DFT results

| crystal | space group | theory | result | observed |
|---|---|---|---|---|
| perovskite calcium titanate | Pnma | DFT-r2SCAN | E_form -3.45 eV atom⁻¹ | formation enthalpy = -3.4423 eV/atom (perovskite, orthorhombic, 298 K) |
| zinc dicyanoaurate | C2/c | r²SCAN+rVV10 | bulk modulus K 32 GPa | ZnAu2(CN)4 (P6422): bulk modulus = 16.7 GPa (give or take 1.6, at 298 K) |